DFT results

rock-salt ScN | LDA | volume 11 Å³ per atom [lab value: volume 10.94 Å³/atom (diffraction)]
LuMoO4 (I41/amd) | MACE-MPA-0 (machine-learned potential) | volume 14 Å³ per atom